First-principles data

compound & space group & case & method & remark & result & expt. \\
\hline
tetragonal YPbPS & #123 & - & PET-OMat-S (machine-learned potential) & - & volume 24.6 Å3/atom & - \\
orthorhombic germanium monosulfide & - & 2D sheet, 4-layer slab & DFT (LDA) & - & ionization potential 5.09 eV & GeS (orthorhombic (GeS-type, Pnma)): ionisation energy = 5.7 eV (photoemission) \\
KLi3Nb4O12 & R3 & - & DFT-PBEsol & - & ρ 4.550 g/cm³; nearest-neighbor distance averaged over all atoms 1.959 Å; lattice constant a 5.330 Å; cell length c 27.75 Å; Li–neighbour distance averaged over the 6 closest atoms 2.223 Å; K–neighbour distance averaged over the 6 closest atoms 2.615 Å & - \\
arsenic & - & film with its surfaces parallel to the (11-20) planes, thickness ~10 Å, Sb replacing the outermost As atoms & hybrid DFT (HSE06) & - & ionization potential 4.12 eV & - \\
indium phosphide(110) slab & - & t_film = 16.9 Å & DFT-PBE & - & surface energy γ 0.58 J/m^2 & surface energy = 0.86 J/m² ((110) face, fracture surface energy) \\
wurtzite AlN & P63mc & (10-10) surface, 5.4 Å film & PET-OMat-S (machine-learned potential) & - & surface energy γ 1.98 J/m^2 & - \\
zinc-blende aluminum phosphide & #216 & Cu(i)^{0}, in the phosphorus-rich limit, using a cell of 54 atoms & DFT-PBEsol & doubtful & E_form 1.37 eV & - \\
monoclinic VSn2S6 & #12 & 2D sheet, 1 ML & PBE+D3(BJ) & - & nearest-neighbor distance averaged over all atoms 2.469 Å; height difference Δz between the highest and lowest atoms 3.033 Å; lattice constant a 3.519 Å; b lattice parameter 18.78 Å & - \\
Fe2PtNi & Pmmm & (110) surface, 6.3 Å film & DFT (LDA) & - & workfunction 5.16 eV & - \\
monoclinic CsK3Pb2O6 & #6 & - & SevenNet-0 (machine-learned potential) & - & E_form -1.27 eV atom⁻¹ & - \\
hexagonal Na2LiSbO4 & #187 & Zn(Li), (0001) biaxial strain ε_∥ = -1% (ordered-cell indexing), 1 of 4 sublattice sites & PET-MAD-S 1.6+D3(BJ) (machine-learned potential) & - & substitution energy -0.66 eV & - \\
orthorhombic MgCd2ZnS2O2 & #38 & P(S) (next to 2 Zn), substituted fraction x = 1/8 & DFT (r2SCAN) & doubtful: it includes the strain energy of another functional's geometry & substitution energy 2.81 eV & - \\